Calculated properties

[r2SCAN] Br6 Pd1 Sr1 [No. 148]: calculated electronic band gap = 1.00 eV
[PET-MAD-S 1.6 (machine-learned potential)] As1 Cu1 Nb6 P1 [No. 174], -1.2% equibiaxial strain in (0001): energy relative to the unstrained structure = 4.780 meV per atom, mean biaxial stress (tension positive) = -3.921 GPa
[r²SCAN+rVV10] C1 S2 [No. 164]: density = 2.962 g/cm^3, average distance from each atom to its closest neighbor = 2.090 Å, lattice parameter a = 2.907 Å, c lattice constant = 5.833 Å, minimum distance from C to any other atom = 2.090 Å; vs expt.: C1 S2 (phase not stated): density 1.5539 g/cm³ (157.5 K)
[r2SCAN] A15 Nb3Si, -2.4% equibiaxial strain in (111): volume = 16.1 Å³/atom; vs expt.: unstrained Nb3Si (Pm-3m): volume 18.79 Å³/atom (diffraction)
[PBEsol] Ag1 Hg1 Ni2 Sc4 [No. 166]: stiffness matrix element C33 = 150.4 GPa, stiffness matrix element C44 = 31.04 GPa, ν_VRH = 0.360, polycrystalline longitudinal sound velocity = 4.555 km s⁻¹, transverse wave speed c_T in a polycrystalline solid = 2.131 km s⁻¹, Θ_D (elastic) = 273.8 K
[GFN1-xTB (tight binding)] Ga5P3As2 [C2], -2% biaxial strain in the (010) plane: volume = 22.5 Å³/atom
[r²SCAN+D3(BJ)] H2 O3 V1 [No. 15], ferromagnetic (001) sheets with alternating magnetization: max. atomic spin moment m_s = 1.019 μB, energy relative to the solution obtained from ferromagnetic initial spins = -2.91 meV per V atom
[r²SCAN+D3(BJ)] TlGaCl6 [C2] (remark: doubtful): hole effective mass m_h* harmonically averaged over directions = 1.809 m0
[MS0] O8 Pb1 Se2 Tl2 [No. 166] (remark: doubtful): hole effective mass m_h* harmonically averaged over directions = 2.490 m0
[GFN1-xTB (tight binding)] B4 N5 Sc1 [No. 44] (remark: doubtful: it relaxed to a cell whose proportions differ from the given one's by over 8%): volume = 6.6 Å³/atom
[LDA] Ca1 Fe1 Ge2 Ir1 [No. 119]: stiffness matrix element C13 = 98.96 GPa, stiffness matrix element C33 = 184.2 GPa, stiffness matrix element C44 = 60.38 GPa, max. atomic spin moment m_s = 0.380 μB, magnetocrystalline anisotropy energy (MAE, easy axis positive) = -0.035 meV per atom, volumetric magnetocrystalline anisotropy K_mc (positive for easy axis, negative for easy plane) = -0.342 MJ/m³
[vdW-DF3-opt1] Al6 Mo1 Ru2 [No. 69], +1% equibiaxial strain in (001): calculated electronic band gap = 0.00 eV